According to DFT (PBEsol), AuAgBa2Sb2 (Pc) has a volume of 30 Å³ per atom. At the r2SCAN+rVV10 level, Zn4CdSSe4 (I-4m2) shows a volume of 23 Å³ per atom. According to DFT (r2SCAN), CaBa2SeO6 (Fm-3m) has a volume of 14 Å³ per atom. At the BEEF-vdW level, Mo4Ta (P-1) shows a volume of 16 Å³ per atom. At the AM05 level, RbK3Na4S4 (I4mm) shows a volume of 27 Å³ per atom. According to DFT (PBEsol), PtIrNiV (Pmmm) has a volume of 13 Å³ per atom. According to PET-OMat-S (machine-learned potential), CuRu7 (Fm-3m) has a volume of 14 Å³ per atom. According to DFT (r2SCAN), TaRbN2 (R-3m) has a volume of 15 Å³ per atom. According to SOGGA, YHfGa6 (P4/mmm) has a volume of 17 Å³ per atom. According to PET-OMat-S (machine-learned potential), chalcopyrite SnZnP2 has a volume of 23 Å³ per atom. At the r2SCAN+D3(BJ)-ATM level, Ga2CuAg (I4/mmm) shows a volume of 15 Å³ per atom. According to HSEsol, CsCl-type AlPd has a volume of 14 Å³ per atom. At the AM05 level, Ti2MoZrSi4 (Pm) shows a volume of 15 Å³ per atom. According to DFT (PBEsol), SnGe6Si (I-4) ((001) biaxial strain, ε = +2%) has a volume of 24 Å³ per atom. According to DFT (r2SCAN), palmierite-type V2Sr3O8 ((10-10) biaxial strain, ε = +1.5%) has a volume of 14 Å³ per atom. Experimentally, unstrained V2Sr3O8 (R-3m) has a volume of 14.10 Å³/atom (diffraction). At the DFT (r2SCAN) level, ScPb2TaO6 (Amm2) shows a volume of 14 Å³ per atom. According to DFT (PBEsol), Sr3AsClBr2 (P4/mmm) has a volume of 33 Å³ per atom. At the DFT (r2SCAN) level, CdCu2SiO3Se (Cm) shows a volume of 14 Å³ per atom. According to DFT (r2SCAN), PdZr2Hf (P4/mmm) has a volume of 20 Å³ per atom. According to DFT (r2SCAN), V2Mg2O7 (P-1) (ε_[100] = +1.6%, uniaxial) has a volume of 12 Å³ per atom. Experimentally, unstrained V2Mg2O7 (P-1) has a volume of 12.13 Å³/atom (diffraction). According to DFT (PBEsol), Pb3Mg2S3Se2 (R-3m) has a volume of 23 Å³ per atom. At the DFT (LDA) level, ZnYP (P-6m2) shows a volume of 17 Å³ per atom. At the r2SCAN+SOC level, ZnTl2GeS4 (I-42m) shows a volume of 24 Å³ per atom. According to mBEEF, MoN2 (P6_3/mmc) (at a pressure of 15 GPa) has a volume of 9 Å³ per atom.